MACE-MPA-0 (machine-learned potential) predicts that Sn₆In₃CuAu₂ (space group Cm, monoclinic) has a formation energy per atom of -0.01 eV atom⁻¹. RPBE gives AlVLa₂O₆ (space group P4/mmm, tetragonal) (remark: doubtful: it includes the strain energy of another functional's geometry) a formation energy per atom of -2.87 eV atom⁻¹. RPBE predicts that ZnSnTe₂ (space group R3̄m, rhombohedral) (remark: doubtful: it includes the strain energy of another functional's geometry) has a formation energy per atom of -0.20 eV atom⁻¹. PBEsol gives GeSi₃O₈ (space group P3, trigonal) a formation energy per atom of -2.57 eV atom⁻¹. LDA gives Mo₃SiC₄ (space group P4̄3m, cubic) (remark: doubtful: it includes the strain energy of another functional's geometry) a formation energy per atom of 0.47 eV atom⁻¹. PBEsol gives InBi (indium monobismuthide) (space group Pmmn, orthorhombic) a formation energy per atom of 0.01 eV atom⁻¹. SevenNet-l3i5+D3(BJ) (machine-learned potential) gives MgCd7O8 (space group R3m) a formation energy per atom of -1.19 eV atom⁻¹. PBE gives NiPtGe₂ (space group Pmc2₁, orthorhombic) a formation energy per atom of -0.39 eV atom⁻¹. PBE predicts that Zn₆Ni₆Pr (space group Immm, orthorhombic) has a formation energy per atom of -0.28 eV atom⁻¹. PBE predicts that Cd₃ZnSe₄ (space group P4̄3m, cubic) has a formation energy per atom of -0.64 eV atom⁻¹. PET-OMAD-S (machine-learned potential) gives Pb₄CCl₄ (space group I4/mmm, tetragonal) a formation energy per atom of -0.26 eV atom⁻¹. PET-OMat-S (machine-learned potential) predicts that MoPt2-type Pt₂V (space group Immm, orthorhombic) has a formation energy per atom of -0.56 eV atom⁻¹. Measurements on Pt2V (Immm) find a formation enthalpy of -111.6 kJ/mol (direct synthesis calorimetry at 1473 K).